monoclinic HfPtSe2Te2 (space group Pm); optB88-vdW; V/N 27.0 Å3/atom
orthorhombic Ta2O5 (space group Cmmm), +2% biaxial strain in the (100) plane; PBEsol; V/N 14.2 Å3/atom [lab value: unstrained Ta2O5 (Pmmm): volume = 12.73 Å³/atom (diffraction)]
Ni2HfTiO6 (space group R3), -0.8% biaxial strain in the (0001) plane; PBEsol; V/N 10.3 Å3/atom
tetragonal Sr3ZrHf2O9 (space group P4/mmm), -1.5% biaxial strain in the (110) plane; PBEsol; V/N 13.7 Å3/atom
monoclinic CSi2 (space group C2/m); PBE; V/N 13.4 Å3/atom
Ruddlesden-Popper Sr2HfO4 (space group I4/mmm); MACE-MPA-0 (machine-learned potential); V/N 15.5 Å3/atom
monoclinic ordered Ta0.25Nb0.75P (space group C2), -1.5% biaxial strain in the (001) plane; r2SCAN+D3(BJ)-ATM; V/N 15.4 Å3/atom
rhombohedral HfTi2V2N5 (space group R-3m), -1.6% uniaxial strain along [0001]; r²SCAN; V/N 9.6 Å3/atom
orthorhombic Gd3Pd5Ga (space group Imma); PBE+U; V/N 20.2 Å3/atom
bcc Ag; PBE+D3(BJ)-ATM+SOC; V/N 17.2 Å3/atom [lab value: Ag (Fm-3m): volume = 17.06 Å³/atom (diffraction)]
monoclinic ZnSiO3 (space group C2/m), -2.4% biaxial strain in the (010) plane; PBE; V/N 9.5 Å3/atom [lab value: unstrained ZnSiO3 (C2/c): volume = 11.05 Å³/atom (diffraction)]
3R-MoS2; MACE-MPA-0+D3(BJ) (machine-learned potential); V/N 17.5 Å3/atom [lab value: volume = 17.68 Å³/atom (diffraction)]
hexagonal La3ScGe3 (space group P-6m2), at 4.5 GPa; SevenNet-l3i5 (machine-learned potential) (remark: doubtful: it relaxed to a cell whose proportions differ from the given one's by over 8%); V/N 25.8 Å3/atom
cubic LiBaScTeO6 (space group F-43m); r²SCAN; V/N 12.0 Å3/atom
CoNiZnSn (space group P4mm), +1.2% biaxial strain in the (001) plane; PET-OMat-S (machine-learned potential); V/N 14.0 Å3/atom
monoclinic ordered Ga0.25Al0.75N (space group Cm); PET-MAD-S 1.6 (machine-learned potential); V/N 10.7 Å3/atom
tetragonal Li2MgZrO4 (space group I-4m2); optB86b-vdW; V/N 9.9 Å3/atom
zinc-blende CdTe (space group F-43m), -1% biaxial strain in the (110) plane; TPSS; V/N 35.7 Å3/atom [lab value: unstrained CdTe (F-43m): volume = 34.01 Å³/atom (diffraction)]
vysotskite (PdS) (space group P4_2/m); r²SCAN; V/N 17.4 Å3/atom [lab value: volume = 17.07 Å³/atom (diffraction)]
orthorhombic NbTi3Ge4 (space group Pmmm); PBEsol; V/N 15.8 Å3/atom
hexagonal YCr6Ge6 (space group P6/mmm), -0.5% uniaxial strain along [0001]; PBEsol; V/N 13.9 Å3/atom
LiAlSbNbO6 (space group Pm); MACE-MPA-0+D3(BJ) (machine-learned potential); V/N 12.5 Å3/atom
monoclinic ordered W0.75Mo0.25Si2 (space group C2/m); PBEsol; V/N 13.4 Å3/atom
face-centered cubic Cu; RPBE; V/N 12.4 Å3/atom [lab value: volume = 11.50 Å³/atom (diffraction)]
cubic CuRu2P2I2 (space group F-43m), +1% uniaxial strain along [111]; PET-MAD-S 1.6 (machine-learned potential); V/N 22.1 Å3/atom
orthorhombic ZrPbSi2O8 (space group Imm2), at 5 GPa; PBEsol; V/N 10.3 Å3/atom
Ni4AlAs3 (space group P-3m1), P-3m1 order with 12% unlike pairs; SevenNet-0 (machine-learned potential); V/N 14.3 Å3/atom
hexagonal Pt2Ge (space group P6_3/mmc); PBEsol; V/N 15.3 Å3/atom
tetragonal ordered HgS0.5Te0.5 (space group P-4m2), +0.5% uniaxial strain along [001]; r2SCAN+rVV10; V/N 30.2 Å3/atom
W2MoCrC4 (space group Pmm2), Pmm2 order with 67% unlike pairs; PBEsol; V/N 9.8 Å3/atom
trigonal NbMoCN (space group P3m1); SevenNet-l3i5 (machine-learned potential); V/N 11.1 Å3/atom
rhombohedral ZrTi2Cr2N5 (space group R3m), +2% uniaxial strain along [0001]; PBE; V/N 9.9 Å3/atom